Computed values

Formula & Symmetry & System & Method & Result & observed \\
\hline
Pb$_{3}$La$_{5}$C & No. 193 & phosphorus substitutional on carbon (P$_{C}$), on 1 of 4 sublattice sites & r²SCAN & lattice constant a 9.565 Å; c lattice constant 7.211 Å; average distance from the dopant site to its 6 nearest neighbors 2.935 Å; ΔV$_{atom}$/V$_{atom}$ 1.795 % & - \\
Pd$_{14}$TiMg & No. 123 & - & r²SCAN & lattice constant a 5.535 Å; c lattice constant 7.829 Å & - \\
Sn$_{2}$CuLa$_{8}$ & No. 2 & - & PBEsol & lattice constant a 5.316 Å; cell parameter along the b axis 6.810 Å; c lattice constant 10.03 Å; D$_{calc}$ 7.100 g/cc; average nearest-neighbour interatomic distance 3.105 Å; separation of the closest pair of atoms 2.957 Å & - \\
ordered Mo$_{0.5}$W$_{0.5}$Ir$_{2}$Al & No. 123 & - & r²SCAN & lattice constant a 4.022 Å; c lattice constant 7.003 Å; D$_{calc}$ 16.16 g/cc; average nearest-neighbour interatomic distance 2.626 Å; mean W–neighbor distance (12 nearest neighbors) 2.782 Å & - \\
Pt$_{4}$MgCa$_{2}$Ge$_{3}$ & No. 21 & nickel substitutional on platinum (Ni$_{Pt}$) (site 2 of 3), on 1 of 12 sublattice sites & r²SCAN & lattice constant a 5.934 Å; cell parameter along the b axis 5.890 Å; c lattice constant 10.70 Å; average distance from the dopant site to its 4 nearest neighbors 2.373 Å; ΔV$_{atom}$/V$_{atom}$ -1.065 % & - \\
Fe$_{2}$Pr$_{2}$O$_{3}$Se$_{2}$ & No. 139 & - & PBEsol & lattice constant a 3.938 Å; D$_{calc}$ 7.170 g/cc; average nearest-neighbour interatomic distance 2.267 Å; separation of the closest pair of atoms 1.969 Å & a = 4.047 Å (powder X-ray diffraction) \\
Ir$_{2}$Hf$_{2}$La & No. 139 & platinum substitutional on iridium (Pt$_{Ir}$), 25% Pt substitution & r²SCAN & lattice constant a 4.542 Å; c lattice constant 10.94 Å; average distance from the dopant site to its 5 nearest neighbors 2.694 Å; ΔV$_{atom}$/V$_{atom}$ 0.663 % & - \\
Pt$_{2}$La$_{2}$Ca & No. 127 & - & r²SCAN & lattice constant a 8.040 Å; c lattice constant 4.107 Å; D$_{calc}$ 8.857 g/cc; average nearest-neighbour interatomic distance 3.081 Å; separation of the closest pair of atoms 3.074 Å & - \\